DFT results

PBE run on Ga3AlP4 (Pmm2), +1.12% shear strain between [100] and [010] finished: calculated direct gap Eg,dir = 1.600 eV
PBEsol0 run on ordered CdS0.5Se0.5 (P6_3mc) finished: calculated direct gap Eg,dir = 2.048 eV
r2SCAN run on GeSb2Se2Te2 (R3m) (remark: doubtful: it includes the strain energy of another functional's geometry) finished: formation energy = -0.14 eV atom⁻¹
PBEsol run on LaRu3SiSb (P-6m2), +0.8% [1-100] uniaxial strain finished: cell volume per atom = 18.1 Å³/atom
MACE-MPA-0 (machine-learned potential) run on L10 PdZn (P4/mmm) (remark: without LO-TO splitting) finished: top zone-centre optical mode = 176 cm-1
LDA run on BiSbO4 (Pnna), 5 GPa finished: ΔH relative to P-4m2 = -254.4 meV per atom
PET-OMat-S (machine-learned potential) run on Ti8CN3 (P2/m), 9 GPa finished: cell volume per atom = 12.1 Å³/atom
PET-OMAD-S (machine-learned potential) run on W2MoGeSi5 (Cm) (remark: without LO-TO splitting) finished: top zone-centre optical mode = 407 cm-1
r2SCAN run on Na2CoV3O10 (Pm) finished: net spin moment = 0.25 Bohr magnetons per atom
HSEsol run on rutile GeO2 (P4_2/mnm), strained +4.5% in shear between [110] and [001] finished: calculated band gap Eg = 3.03 eV; vs experimental value: unstrained GeO2 (rutile, P42/mnm): band gap 4.68 eV
PBE run on hcp Al finished: D(E) averaged from about 0.2 eV below to about 0.2 eV above EF = 0.413 states/eV per atom, average Fermi velocity = 15.15 10⁵ m/s, Hill-averaged shear modulus GH = 20.06 GPa, E_VRH = 55.24 GPa, elastic stiffness c11 = 113.5 GPa, elastic stiffness c12 = 59.00 GPa; vs experimental value: Al (Fm-3m): shear modulus 25 GPa; Al (fcc, Fm-3m): Young's modulus 70 GPa
PBE run on ordered Mg0.5Zn0.5SiN2 (Pc), strained +5.4% in shear between [010] and [001] finished: average distance from each atom to its closest neighbor = 1.831 Å, smallest first-neighbour distance of magnesium = 2.065 Å, longest Mg–neighbour distance in the first coordination sphere = 2.132 Å
PET-OMat-S (machine-learned potential) run on PdNi3Si4 (Pm), +3% biaxial strain in (001), no Poisson relaxation finished: E(ε) − E(0) = 23.63 meV per atom, avg. in-plane stress (+ = tension) = 9.096 GPa
HSE06@PBE run on LiBiHf2O6 (P4/mmm) finished: calculated direct gap Eg,dir = 3.971 eV
optB88-vdW run on ordered HfSe1.25Te0.75 (Cm), Cm ordered phase, 54% dissimilar pairs (remark: doubtful: it includes the strain energy of another functional's geometry) finished: formation energy = -1.25 eV atom⁻¹
HSE06@PBE run on ordered MoS1.5Se0.5 (Pmm2) finished: calculated band gap Eg = 1.23 eV; vs experimental value: MoS1.5Se0.5 (alloy, P63/mmc): optical gap 1.79 eV (1 layer, photoluminescence)